Simulation summary

Task: estimate the DD-r2SCANH result for YH3 (yttrium(III) hydride) [Pmmn, #59].
Answer: theoretical bandgap energy 1.61 eV
In the lab, YH3 (P-3c1) shows an optical gap of 2.8 eV.

Task: estimate the r2SCAN meta-GGA result for NbV3Mo2Si2 [Pmm2] (+0.5% uniaxial strain along [010]).
Answer: a 4.785 Å, unit cell dimension b 4.918 Å, cell length c 4.784 Å, calculated density 7.284 g/cm^3, average nearest-neighbour interatomic distance 2.468 Å and shortest Mo–X distance (X in the first shell) 2.445 Å

Task: estimate the rVV10 result for C16H22Se8 [P-1].
Answer: bulk modulus K 10 GPa

Task: estimate the PET-OMat-S (machine-learned potential) result for ordered In0.5Ga2.5BP4 [R3m, #160].
Answer: elastic constant C44 45.00 GPa, ν_VRH 0.251, HV (empirical estimate) 7.414 GPa, polycrystalline longitudinal sound velocity 6.090 km s⁻¹, polycrystalline transverse sound velocity 3.511 km s⁻¹ and Debye temperature (elastic) 434.2 K

Q: What does r2SCAN meta-GGA give for Ge2NiRuSr [I-4m2, #119] (+0.8% isotropic strain within the (100) plane)?
A: The cell length c is 11.26 Å, the calculated density is 6.936 g/cm^3, the average nearest-neighbour interatomic distance is 2.573 Å, the shortest Sr–X distance (X in the first shell) is 3.277 Å, the maximum first-shell Sr–neighbour separation r_max is 3.496 Å and the (100) out-of-plane strain is -0.533 %.

Q: What does DFT (PBEsol) give for ordered W0.75Mo0.25N [Fdd2, #43]?
A: The enthalpy of formation is -0.36 eV atom⁻¹.

Task: estimate the revPBE0 result for AsBa3Br2Cl [P4/mmm, #123].
Answer: theoretical lowest direct band-gap energy E_dir 2.361 eV

Task: estimate the PET-OMat-S (machine-learned potential) result for CuPt3Sn6 [R-3m, #166].
Answer: bulk modulus K 88 GPa

Task: estimate the r2SCAN meta-GGA result for Cu2ZnHfS4 [I-4].
Answer: atomic volume 19.7 Å^3/atom

Q: What does PET-OMat-S+D3(BJ) (machine-learned potential) give for joséite-B (Bi4STe2) (remark: without LO-TO splitting)?
A: The highest optical phonon frequency at Γ is 189 cm-1.

Task: estimate the PET-OMAD-S (machine-learned potential) result for PbPtTi [F-43m, #216].
Answer: bulk modulus K 134 GPa

Q: What does HSE06 hybrid DFT give for Pb2S5Se2Zn5 [R3m, #160]?
A: The theoretical lowest direct band-gap energy E_dir is 1.830 eV.

Task: estimate the optB88-vdW result for Mn4Ta5W [P4/mmm, #123] (remark: doubtful: it includes the strain energy of another functional's geometry).
Answer: enthalpy of formation -0.22 eV atom⁻¹

Task: estimate the TASK result for AlIrLiNb [P42/mmc, #131].
Answer: average DOS within approximately ±0.4 eV of the Fermi level 0.243 states/eV per atom

Q: What does r2SCAN meta-GGA give for ordered Cd0.375Hg0.625Te [R3m, #160]?
A: The enthalpy of formation is -0.33 eV atom⁻¹.

Task: estimate the r2SCAN+D3(BJ) result for C18H22Al2O4Se2 [P-1, #2].
Answer: atomic volume 10.7 Å^3/atom
In the lab, it shows a volume of 11.39 Å³/atom (163 K, diffraction).